Calculated properties

rhombohedral Ni₃C, +2% [11-20] uniaxial strain, lateral dimensions fixed / HSEsol / theoretical bandgap: 0.00 eV
In₂GaP₃ (I-4m2) / DD-r2SCANH / theoretical bandgap: 1.63 eV
chalcopyrite MgSiN₂ / r²SCAN / lowest optical-branch frequency at the BZ center (negative for an imaginary mode): 304.4 cm-1 / κl,avg (300 K): 66.91 W/m-K / lattice thermal conductivity κ⊥ (normal to c) at 300 K: 69.85 W/m-K / lattice thermal conductivity in the c direction at 300 K: 61.04 W/m-K / lattice thermal conductivity (κxx + κyy + κzz)/3 at 300 K with one isotope per element: 71.64 W/m-K [experiment: MgSiN2 (Pna21): thermal conductivity = 23 W/(m K) (ceramic, 300 K), thermal conductivity = 23 W/(m K) (polycrystal, 300 K)]
AgInSeTe (R3m) / PET-OMat-S (machine-learned potential) (remark: without LO-TO splitting) / highest optical phonon frequency at Γ: 214 cm-1